Simulation summary

At the PBE level, magnesium metagermanate (R32, No. 155) shows a ΔEf of -2.08 eV per atom. Experiment gives MgGeO3 (phase not stated) a formation enthalpy of -1208.3 kJ/mol (298 K).
At the r2SCAN level, a neutral vacancy on the W sublattice in tungsten trioxide (P-421m, No. 113) (supercell of 32 atoms) shows a calculated largest energy gap near the Fermi level of 1.052 eV and a calculated gap between the highest occupied and lowest unoccupied levels of 0.573 eV. When undoped WO3 (P21/c) is measured, the band gap is 2.7 eV (indirect).
According to PBEsol, the (11-20) surface of GeSi2C2Sn (P3m1) (3.5 Å film) has a surface energy per unit area of 0.82 J/m^2.
At the PBEsol level, HfRbCsF6 (P3m1, No. 156) (remark: doubtful: it includes the strain energy of another functional's geometry) shows an energy relative to the composition-weighted average of Cs2HfF6 and Rb2HfF6 in their P-3m1 forms of 3.963 meV atom⁻¹.
According to PW91, a (110) film of RhAl (about 8 Å thick, with Zr for the outermost Al) has a density of states within about 0.2 eV of the Fermi energy of 0.606 states/eV per atom.
According to PBE, the tantalum pentoxide (0 1 0) surface (Cmmm, No. 65) (thickness t = 13.1 Å) has a surface energy per unit area of 0.60 J/m^2.
At the optB88-vdW level, the ZnMgO2 (0 1 0) surface (Pmc21, No. 26) (thickness t = 22.4 Å) shows an EA of 3.24 eV.
At the PBE level, the Al3GaSc2N6 (1 0 0) surface (C2/m, No. 12) (thickness t = 9.1 Å) shows a mean nearest-neighbour distance of 1.975 Å, a slab thickness between the outermost nuclei of 7.627 Å and a shortest interatomic distance of 1.897 Å.
At the PBE+D3(BJ) level, Bi2Sb2S3Se3 (Cm, No. 8) shows an average volume per atom of 25.4 Å³/atom.
At the vdW-DF-cx level, Al replacing Ga in fluorite-type Ga2Pt (site fraction 1/16) (remark: doubtful) shows a density of states within about 0.4 eV of the Fermi energy of 0.434 states/eV per atom.
At the PET-OMAD-S (machine-learned potential) level, V5B2Si T2 phase shows a ΔEf of -0.74 eV per atom.
According to PBEsol, marcasite-type chromium diantimonide has an average volume per atom of 21.4 Å³/atom. As measured, it has a volume of 22.59 Å³/atom (diffraction).